Computed values

Within rSCAN, a 2D sheet of MoWSe₄ (+2% biaxial strain in its plane) (remark: doubtful) is found to have a m_h* (harmonic average over directions) of 0.483 mₑ.
Within rev-vdW-DF2, Ge₃SSe₅ [P3m1] is found to have a cell volume per atom of 22.4 Å3/atom.
Within r2SCAN+rVV10, Ge4Se3Te [Pm] (-3.6% biaxial strain in the (001) plane) is found to have an a-axis length of 4.418 Å, a lattice constant b of 3.752 Å, a lattice parameter c of 11.39 Å, a D_calc of 5.763 g cm⁻³, a mean nearest-neighbour (NN) spacing of 2.560 Å and a shortest bond length from Te to its first coordination sphere of 2.687 Å.
ZnCd₂MgS₄ [P3m1] (+1% uniaxial strain along [1-100]) was studied in r²SCAN, where its electron band mass equals 0.20 mₑ.
As₂Si₃O₉ [P6₃/m] was studied in MACE-MPA-0+D3(BJ) (machine-learned potential), where its incompressibility equals 36 GPa.
Within PBE, B2 ZnLa (-1% biaxial strain in the (111) plane) is found to have an a-axis length of 3.743 Å, a D_calc of 6.467 g cm⁻³, a mean nearest-neighbour (NN) spacing of 3.231 Å, a shortest bond length from Zn to its first coordination sphere of 3.231 Å, a longest Zn–X distance (X = first-shell neighbor) of 3.275 Å and a strain perpendicular to the (111) plane of 0.535 %. Experiment gives unstrained ZnLa (Pm-3m) a = 3.76 Å (diffraction).
Within PBE, Nb₂LiNaS₆ [R3] is found to have a m_h* (harmonic average over directions) of 1.249 mₑ.
Ni₃PtPd₃Fe [P-4m2] was studied in PBEsol, where its cell volume per atom equals 12.8 Å3/atom.
Within PBEsol, HfMo₂CN₂ [I4/mmm] is found to have a D_calc of 10.73 g cm⁻³, a mean nearest-neighbour (NN) spacing of 2.123 Å, an a-axis length of 3.129 Å, a lattice parameter c of 12.98 Å and an average distance from the Mo site to its 6 nearest neighbors of 2.187 Å.
Within PBEsol, Sr₂TeO₅ [C2/c] is found to have a D_calc of 5.606 g cm⁻³, a mean nearest-neighbour (NN) spacing of 2.067 Å, an a-axis length of 12.41 Å, a lattice constant b of 5.860 Å, a lattice parameter c of 7.452 Å and a β (conventional cell) of 123.2 °.
Pb₃SiGe₄ [P-43m] was studied in PBE, where its D_calc equals 6.472 g cm⁻³, its mean nearest-neighbour (NN) spacing equals 2.599 Å, its a-axis length equals 6.225 Å and its average distance from the Pb site to its 4 nearest neighbors equals 2.768 Å.
Within PBE, CTi₂O₆ [C222] (remark: doubtful) is found to have a m_h* (harmonic average over directions) of 2.074 mₑ.
CoPtFe₂ [Pmm2] was studied in PBEsol, where its cell volume per atom equals 12.2 Å3/atom.
WCoSr₂O₆ [Fm-3m] was studied in PET-OMat-S (machine-learned potential), where its cell volume per atom equals 12.9 Å3/atom. In experiments on WCoSr2O6 (P21/c), the volume is 12.39 Å³/atom (diffraction).
SnHf3O8 [Immm] was studied in PBEsol, where its theoretical energy gap equals 2.66 eV.
NiAs-type MoN [P6₃/mmc] (+4.5% uniaxial strain along [11-20], other dimensions held) was studied in PBE, where its density of states within about 0.2 eV of the Fermi energy equals 0.498 states/eV per atom, its Fermi-surface average of v_F equals 6.512 10⁵ m/s, its strain energy E_s equals 32.56 meV atom⁻¹ and its applied uniaxial stress (σ > 0 for tension) equals 21.81 GPa.
Within PBE+D3(BJ), Nb₂Ta₂Se₅Te₃ [P3m1] (remark: doubtful) is found to have a density of states within about 0.4 eV of the Fermi energy of 0.779 states/eV per atom.
Within r²SCAN, BiPbSbTe₄ [I-4m2] is found to have an E_f of -0.16 eV atom⁻¹.
Within MACE-MPA-0 (machine-learned potential), V₂CdSe₄ [Fd-3m] is found to have an incompressibility of 67 GPa.
Within PBEsol, Pt₈GeSi₇ [Pm] (+3% shear strain between [100] and [001]) is found to have a density of states within about 0.4 eV of the Fermi energy of 0.257 states/eV per atom, a strain energy E_s of 4.268 meV atom⁻¹ and a shear stress of 3.024 GPa.
ZnK₄P₂ [R-3m] was studied in PBEsol, where its E_f equals -0.38 eV atom⁻¹.
ZrSi₇C₈ [P3m1] was studied in GFN1-xTB (tight binding), where its cell volume per atom equals 12.0 Å3/atom.
Within LDA, Mo₃W [Cmmm] is found to have an E_f of 0.00 eV atom⁻¹.
Ce2TeS [P4/mmm] (+1% biaxial strain in the (100) plane) was studied in PET-OMat-S (machine-learned potential), where its cell volume per atom equals 28.8 Å3/atom.
Within PBE+rVV10L, AgBr [Fm-3m] (on the lattice of AgCl) (remark: without LO-TO splitting) is found to have a maximum zone-center phonon frequency (no LO-TO splitting) of 122 cm^-1. Measurements on unstrained AgBr (NaCl type, Fm-3m) find a zone-centre TO phonon of 79 cm⁻¹.
LiRbS [P4/nmm] was studied in PBEsol+D3(BJ), where its m_h* (harmonic average over directions) equals 0.999 mₑ.
Within PBEsol, Ti2Si3C5 [R3m] is found to have a m_h* (harmonic average over directions) of 1.462 mₑ.
Ge₃SiO₈ [Cmmm] (+1% biaxial strain in the (100) plane) was studied in rigid-ion Morse (force field), where its strain energy E_s equals 3.374 meV atom⁻¹ and its mean biaxial stress (tension positive) equals 5.816 GPa.
Within GFN1-xTB (tight binding), Mo₃WS₈ [Cm] (-1% uniaxial strain along [010]) (remark: doubtful: it relaxed to a cell whose proportions differ from the given one's by over 8%) is found to have a strain energy E_s of 0.840 meV atom⁻¹ and an applied uniaxial stress (σ > 0 for tension) of -1.582 GPa.
ScInO₃ [R-3c] was studied in PBEsol, where its minimum optical phonon frequency ω_min at the Γ point (imaginary modes negative) equals -157.2 cm^-1.
Within PBE, W₃NbTa₂ [Cmmm] (+1% biaxial strain in the (001) plane) is found to have a density of states within about 0.2 eV of the Fermi energy of 0.723 states/eV per atom.
Within r2SCAN+rVV10, Hf2ZrSe3Te3 [P3m1] (remark: doubtful: it includes the strain energy of another functional's geometry) is found to have an E_f of -1.26 eV atom⁻¹.